compound & symmetry & system & method & result & experiment \\
\hline
Y$_{2}$Hf$_{4}$C$_{3}$N$_{3}$ & P2/m, No. 10 & (1,1) superlattice & r2SCAN meta-GGA & density 10.36 g/cm³; mean distance to the nearest neighbour 2.303 Å; lattice constant a 5.721 Å; lattice constant b 3.308 Å; lattice constant c 8.215 Å; β of the conventional cell 90.10 ° & - \\
SrAuBi & P6$_{3}$mc, No. 186 & - & r2SCAN meta-GGA & density 9.118 g/cm³; mean distance to the nearest neighbour 3.029 Å; lattice constant a 4.850 Å; lattice constant c 8.825 Å; mean distance from Sr to its 14 nearest neighbours 3.687 Å & a = 4.782, c = 8.64 Å (single crystal, 110 K, synchrotron single-crystal X-ray diffraction) \\
Ta2AsP & Imm2 & 1 + 1 superlattice & r2SCAN meta-GGA & density 11.72 g/cm³; mean distance to the nearest neighbour 2.551 Å; lattice constant a 3.364 Å; lattice constant b 3.402 Å; lattice constant c 11.58 Å; mean distance from P to its 6 nearest neighbours 2.546 Å & - \\
MgCdGe$_{2}$P$_{4}$ & R3m, No. 160 & (2,2) superlattice & r2SCAN meta-GGA & density 3.696 g/cm³; mean distance to the nearest neighbour 2.349 Å; lattice constant a 3.993 Å; lattice constant c 79.23 Å; mean distance from Mg to its 4 nearest neighbours 2.478 Å; mean distance from Cd to its 4 nearest neighbours 2.500 Å & - \\
Cs$_{2}$LaScCd$_{2}$S$_{6}$ & Amm2, No. 38 & (2,2) superlattice & r2SCAN meta-GGA & density 4.109 g/cm³; mean distance to the nearest neighbour 2.723 Å; lattice constant a 21.66 Å; lattice constant b 4.155 Å; lattice constant c 15.57 Å; mean distance from La to its 6 nearest neighbours 2.910 Å & - \\
VCrSnC & P-3m1, No. 164 & - & DFT (PBEsol) & density 7.552 g/cm³; mean distance to the nearest neighbour 2.211 Å; lattice constant a 3.059 Å; lattice constant c 12.68 Å; mean distance from Sn to its 12 nearest neighbours 2.942 Å & - \\
Sc$_{2}$Cu$_{4}$Al$_{3}$Ga$_{3}$ & P6/mmm, No. 191 & (1,1) superlattice & r2SCAN meta-GGA & density 5.681 g/cm³; mean distance to the nearest neighbour 2.576 Å; lattice constant a 5.176 Å; lattice constant c 7.989 Å; mean distance from Al to its 8 nearest neighbours 2.540 Å; mean distance from Ga to its 8 nearest neighbours 2.542 Å & - \\
AgCuCdSnS$_{4}$ & I-4, No. 82 & - & r2SCAN meta-GGA & density 4.833 g/cm³; mean distance to the nearest neighbour 2.389 Å; lattice constant a 5.576 Å; lattice constant c 11.73 Å; mean distance from S to its 4 nearest neighbours 2.460 Å & - \\
MgGeSbAs & I2$_{1}$2$_{1}$2$_{1}$, No. 24 & (3,3) superlattice & HSE06 hybrid DFT & density 4.390 g/cm³; mean distance to the nearest neighbour 2.572 Å; lattice constant a 6.173 Å; lattice constant b 6.219 Å; lattice constant c 34.71 Å; mean distance from As to its 4 nearest neighbours 2.558 Å & - \\
Ca$_{2}$Pb$_{4}$Te$_{3}$Se$_{3}$ & Pmmn, No. 59 & (2,2) superlattice & HSE06 hybrid DFT & density 6.746 g/cm³; mean distance to the nearest neighbour 3.054 Å; lattice constant a 4.455 Å; lattice constant b 13.41 Å; lattice constant c 12.59 Å; mean distance from Te to its 6 nearest neighbours 3.194 Å & - \\
Mo$_{2}$NiPt & Pmm2, No. 25 & (3,3) superlattice & r2SCAN meta-GGA & density 13.12 g/cm³; mean distance to the nearest neighbour 2.630 Å; lattice constant a 2.685 Å; lattice constant b 13.03 Å; lattice constant c 4.836 Å; mean distance from Pt to its 12 nearest neighbours 2.739 Å & - \\
BaSrCaMgCd$_{2}$Sb$_{2}$As$_{2}$ & Cm, No. 8 & (1,1) superlattice & HSE06 hybrid DFT & density 5.217 g/cm³; mean distance to the nearest neighbour 2.934 Å; lattice constant a 18.25 Å; lattice constant b 4.478 Å; lattice constant c 7.070 Å; β of the conventional cell 90.28 ° & - \\
BaSrCaSnO & Pmm2, No. 25 & (2,2) superlattice & r2SCAN meta-GGA & density 4.780 g/cm³; mean distance to the nearest neighbour 2.748 Å; lattice constant a 5.123 Å; lattice constant b 5.299 Å; lattice constant c 10.23 Å; mean distance from Sr to its 2 nearest neighbours 2.631 Å & - \\
AlN (aluminium nitride) & F-43m, No. 216 & - & DFT (PBEsol) & density 3.245 g/cm³; mean distance to the nearest neighbour 1.896 Å; lattice constant a 4.378 Å; mean distance from Al to its 4 nearest neighbours 1.896 Å & a = 4.38 Å (zincblende); AlN (wurtzite, P63mc): density 3.27 g/cm³ (ceramic) \\
SnGeO$_{4}$ & Cmmm, No. 65 & - & r2SCAN meta-GGA & density 6.593 g/cm³; mean distance to the nearest neighbour 1.924 Å; lattice constant a 6.437 Å; lattice constant b 6.551 Å; lattice constant c 3.050 Å; mean distance from Ge to its 6 nearest neighbours 1.920 Å & - \\
Ag$_{2}$AlGaO$_{4}$ & P-6m2, No. 187 & (2,2) superlattice & HSE06 hybrid DFT & density 6.760 g/cm³; mean distance to the nearest neighbour 1.996 Å; lattice constant a 2.945 Å; lattice constant c 24.62 Å; mean distance from Al to its 6 nearest neighbours 1.942 Å; mean distance from Ga to its 6 nearest neighbours 1.982 Å & - \\
Ti$_{4}$GaCuZn$_{6}$ & P2/c, No. 13 & (2,2) superlattice & r2SCAN meta-GGA & density 6.769 g/cm³; mean distance to the nearest neighbour 2.607 Å; lattice constant a 5.003 Å; lattice constant b 9.961 Å; lattice constant c 8.630 Å; β of the conventional cell 125.1 ° & - \\
MgHfZr & P2$_{1}$/m, No. 11 & (2,2) superlattice & r2SCAN meta-GGA & density 7.066 g/cm³; mean distance to the nearest neighbour 3.094 Å; lattice constant a 8.563 Å; lattice constant b 3.216 Å; lattice constant c 10.70 Å; β of the conventional cell 110.3 ° & - \\
Os$_{4}$Ga & I4/m, No. 87 & - & r2SCAN meta-GGA & density 19.51 g/cm³; mean distance to the nearest neighbour 2.674 Å; lattice constant a 6.073 Å; lattice constant c 3.834 Å; mean distance from Ga to its 12 nearest neighbours 2.723 Å & - \\
HfFeIr2Co2Al2 & P-4m2 & - & DFT (PBEsol) & density 12.19 g/cm³; mean distance to the nearest neighbour 2.559 Å; lattice constant a 4.227 Å; lattice constant c 6.031 Å; mean distance from Al to its 12 nearest neighbours 2.728 Å & - \\
Pt$_{2}$InGaSi$_{2}$ & P2$_{1}$/m, No. 11 & (2,2) superlattice & r2SCAN meta-GGA & density 9.881 g/cm³; mean distance to the nearest neighbour 2.507 Å; lattice constant a 6.016 Å; lattice constant b 4.205 Å; lattice constant c 8.383 Å; β of the conventional cell 90.19 ° & - \\
BaPbTi$_{2}$S$_{6}$ & P4/mmm, No. 123 & (2,2) superlattice & r2SCAN meta-GGA & density 4.775 g/cm³; mean distance to the nearest neighbour 2.570 Å; lattice constant a 4.793 Å; lattice constant c 19.15 Å; mean distance from Ba to its 12 nearest neighbours 3.410 Å; mean distance from Pb to its 12 nearest neighbours 3.370 Å & - \\
CaPtSi & P4/nmm, No. 129 & - & r2SCAN meta-GGA & density 7.119 g/cm³; mean distance to the nearest neighbour 2.689 Å; lattice constant a 4.282 Å; lattice constant c 6.697 Å; mean distance from Pt to its 4 nearest neighbours 2.490 Å & - \\
Sc$_{4}$BC & Imma, No. 74 & (1,1) superlattice & r2SCAN meta-GGA & density 2.949 g/cm³; mean distance to the nearest neighbour 2.316 Å; lattice constant a 6.754 Å; lattice constant b 6.819 Å; lattice constant c 9.911 Å; mean distance from C to its 6 nearest neighbours 2.301 Å & - \\
FePtMn$_{2}$Co$_{2}$Ni$_{2}$ & Amm2, No. 38 & (1,1) superlattice & DFT (PBEsol) & density 10.84 g/cm³; mean distance to the nearest neighbour 2.461 Å; lattice constant a 4.147 Å; lattice constant b 5.098 Å; lattice constant c 8.638 Å; mean distance from Ni to its 12 nearest neighbours 2.526 Å & - \\
CoCuF$_{4}$ & P-42$_{1}$m, No. 113 & (2,2) superlattice & r2SCAN meta-GGA & density 4.875 g/cm³; mean distance to the nearest neighbour 1.931 Å; lattice constant a 4.577 Å; lattice constant c 6.453 Å; mean distance from Cu to its 6 nearest neighbours 2.058 Å; mean distance from Co to its 6 nearest neighbours 1.998 Å & - \\
AgAu$_{6}$In & P-6m2, No. 187 & - & r2SCAN meta-GGA & density 16.27 g/cm³; mean distance to the nearest neighbour 2.919 Å; lattice constant a 5.856 Å; lattice constant c 4.827 Å; mean distance from Au to its 12 nearest neighbours 2.937 Å & - \\
SrPbH2O2ClBr & P3m1 & 1 + 1 superlattice & r2SCAN meta-GGA & density 4.737 g/cm³; mean distance to the nearest neighbour 1.823 Å; lattice constant a 4.187 Å; lattice constant c 10.26 Å; mean distance from Sr to its 3 nearest neighbours 2.494 Å; mean distance from Pb to its 3 nearest neighbours 2.511 Å & - \\
NbSeS & P3m1, No. 156 & (2,2) superlattice & r²SCAN+D3(BJ) & density 5.450 g/cm³; mean distance to the nearest neighbour 2.535 Å; lattice constant a 3.416 Å; lattice constant c 12.29 Å; mean distance from S to its 3 nearest neighbours 2.482 Å; mean distance from Se to its 3 nearest neighbours 2.587 Å & - \\
KRbTiCl$_{5}$ & Pmmm, No. 47 & (1,1) superlattice & r2SCAN meta-GGA & density 2.416 g/cm³; mean distance to the nearest neighbour 2.669 Å; lattice constant a 4.772 Å; lattice constant b 7.024 Å; lattice constant c 7.171 Å; mean distance from Rb to its 10 nearest neighbours 3.509 Å & - \\
SnGeS$_{2}$ & P2$_{1}$/c, No. 14 & (2,2) superlattice & r²SCAN+rVV10 & density 4.644 g/cm³; mean distance to the nearest neighbour 2.477 Å; lattice constant a 7.548 Å; lattice constant b 4.452 Å; lattice constant c 10.88 Å; β of the conventional cell 90.92 ° & - \\
Ca2MoWO8 & I-4 & 1 + 1 superlattice & r2SCAN meta-GGA & density 5.173 g/cm³; mean distance to the nearest neighbour 1.899 Å; lattice constant a 5.247 Å; lattice constant c 11.38 Å; mean distance from W to its 4 nearest neighbours 1.798 Å; mean distance from Mo to its 4 nearest neighbours 1.781 Å & - \\